{"formula": "trigonal GeBi3SbS7", "sg": "P3m1, No. 156", "xc": "HSE03", "remark": "doubtful: the step to a band edge, which was taken from another method's bands, may not hold here", "calculated lowest direct bandgap [eV]": 0.893}
{"formula": "orthorhombic SnSiO4", "sg": "Cmmm, No. 65", "xc": "LDA", "calculated energy gap [eV]": 2.50}
{"formula": "monoclinic GeSiO4", "sg": "C2, No. 5", "xc": "GGA-PBEsol", "volume [Å3/atom]": 15.8}
{"formula": "LiBr", "case": "sheet", "xc": "vdW-DF", "average in-plane Young's modulus of the sheet [N/m]": 10.74}
{"formula": "orthorhombic Hf3Co2Si3", "sg": "Cmcm, No. 63", "case": "+2% equibiaxial strain in (001)", "xc": "PW91", "density of states N(E) averaged over approximately EF ± 0.4 eV [states/eV per atom]": 0.723}
{"formula": "zinc blende cadmium selenide", "xc": "MACE-MPA-0 (machine-learned potential)", "volume [Å3/atom]": 30.3, "expt.": "CdSe (P63mc): volume = 28.05 Å³/atom (diffraction)"}
{"formula": "Fe2P-type Pt2Ge", "sg": "P-62m, No. 189", "xc": "GGA-PBEsol", "unit-cell edge length a [Å]": 6.779, "lattice parameter c [Å]": 3.440, "ρ [g/cm^3]": 16.84, "mean nearest-neighbour distance [Å]": 2.491, "shortest bond length from Pt to its first coordination sphere [Å]": 2.440, "maximum first-shell bond length around platinum [Å]": 2.878, "expt.": "a = 6.68, c = 3.53 Å (Fe2P type)"}
{"formula": "tetragonal rutile tin dioxide", "case": "+1.6% (001) biaxial strain, out-of-plane dimension fixed", "xc": "MACE-MPA-0 (machine-learned potential)", "lowest optical-branch frequency at the BZ center (negative for an imaginary mode) [1/cm]": 130.3}
{"formula": "tetragonal Y3Si6N11", "sg": "P4bm, No. 100", "case": "P = 4.5 GPa", "xc": "GFN1-xTB (tight binding)", "volume [Å3/atom]": 12.1}
{"formula": "rhombohedral NaLiTa2S6", "sg": "R32, No. 155", "case": "P = 5 GPa", "xc": "GGA-PBEsol", "volume [Å3/atom]": 18.7}
{"formula": "BaCl2", "sg": "Pnma", "xc": "HSE06@PBE", "calculated lowest direct bandgap [eV]": 6.328}
{"formula": "TaW3S7Te", "sg": "Cm", "xc": "r2SCAN+rVV10", "density of states N(E) averaged over approximately EF ± 0.4 eV [states/eV per atom]": 0.224}